Computed values

Crystal	Space group	System	expt.	Theory	Remark	Result
CdSn3Se4	R-3m	-	-	DFT (PBEsol)	-	lowest optical phonon at the zone centre (negative if imaginary) 49.81 cm⁻¹
Hf₄TiSSe₉	No. 8	2D sheet, 2 monolayers	-	vdW-DF3-opt1	doubtful: differences from other cells or methods may come from unequal k-meshes, smearings or other settings	cleavage energy 0.34 J/m²
In₃PAs₂	No. 186	neutral arsenic monovacancy (V(As)) (site 1 of 2), 36 atoms per supercell, pure elements as reference	-	DFT (PBEsol)	-	defect formation energy 2.19 eV
Na₅AgAs₂S₈	No. 6	-	-	DFT (PBEsol)	-	volume 25.4 Å³ per atom
monoclinic In₂Ge₂O₇	-	-	volume = 12.73 Å³/atom (300 K, diffraction)	HSE06 hybrid DFT	-	volume 13.0 Å³ per atom
ordered CuS₀.₅Te₀.₅	No. 99	2D sheet, 4 monolayers	-	r²SCAN+D3(BJ)	doubtful	work function 6.27 eV
Sc₅Ge₃	No. 193	zirconium substitutional on scandium (Zr(Sc)) (8-fold site), 1/20 substitution	-	r2SCAN meta-GGA	-	lattice constant a 7.943 Å; lattice constant c 5.894 Å; mean distance from the doped site to its 8 nearest neighbours 2.883 Å; change in volume per atom 0.047 %
CuMnGaSeS2	P1	-	-	HSE06 hybrid DFT	not the ground state	net moment 0.83 μB per atom
TiTaMo₂	No. 99	(1 1 0) surface plane, film thickness 8.9 Å	-	HISS	-	calculated band gap 0.00 eV
Ga₅AlAs₂Sb₄	No. 25	neutral hydrogen interstitial defect (Hᵢ), 24 atoms per supercell, pure elements as reference	-	BEEF-vdW	doubtful: it includes the strain energy of another functional's geometry	defect formation energy 1.64 eV
Sc₃Zn₄Al₂	No. 12	(1 1 0) surface plane, film thickness 7.7 Å	-	PET-OMat-S (machine-learned potential)	-	surface energy 1.41 J/m²
Pb₇SeTe₆	No. 139	neutral tellurium antisite on the lead site (Te(Pb)) (site 2 of 4), 28 atoms per supercell, pure elements as reference	-	r2SCAN meta-GGA	doubtful	defect formation energy 1.70 eV
MnCoGa	No. 107	(1 0 0) surface plane, film thickness 4.4 Å	-	DFT (PBEsol)	-	surface energy 2.16 J/m²
Y2Sc4Sn3O2	I4/mmm	(101) surface, 12.8 Å film	-	vdW-DF2	-	work function 3.39 eV
wurtz-stannite Ag₂CdSiS₄	-	tin substitutional on silicon (Sn(Si)), 1/4 substitution	-	HSE06 hybrid DFT	-	substitution energy 1.06 eV
Rb₂AgRhCl₆	No. 225	(1 1 0) surface plane, film thickness 14.0 Å	-	vdW-DF	-	ionization potential 5.80 eV
BaCa2Au2	I4/mmm	Cd substituting for Au, 1 in 10	-	r²SCAN+SOC	-	density of states within about 0.4 eV of the Fermi level 0.721 states/eV per atom
1T-SiTe₂	-	rhenium substitutional on silicon (Re(Si)), with 25% rhenium	-	OFR2	-	density of states within about 0.4 eV of the Fermi level 0.656 states/eV per atom
CeTiGe	No. 129	-	-	r2SCAN meta-GGA	-	net moment 0.73 μB per atom
4H-CdBr₂	-	-	CdBr2 (R-3m): band gap = 4.5 eV	evGW0@PBEsol	-	calculated smallest direct gap 4.630 eV
NiAl₂	No. 139	indium substitutional on aluminum (In(Al)) (10-fold site), 1/20 substitution	-	r2SCAN meta-GGA	-	density of states within about 0.4 eV of the Fermi level 0.369 states/eV per atom
NaLiBe₂P₂	No. 164	neutral lithium monovacancy (V(Li)), 54 atoms per supercell, pure elements as reference	-	DFT (PBEsol)	-	defect formation energy 2.45 eV
Cd₂ZnTe₃	No. 5	(1 0 0) surface plane, film thickness 13.5 Å	-	r2SCAN meta-GGA	-	surface energy 0.28 J/m²
Sc₃Ga₂Al₃N₈	No. 156	-	-	HSE06 hybrid DFT	-	calculated widest gap near the Fermi level 3.833 eV; calculated gap between filled and empty levels 3.833 eV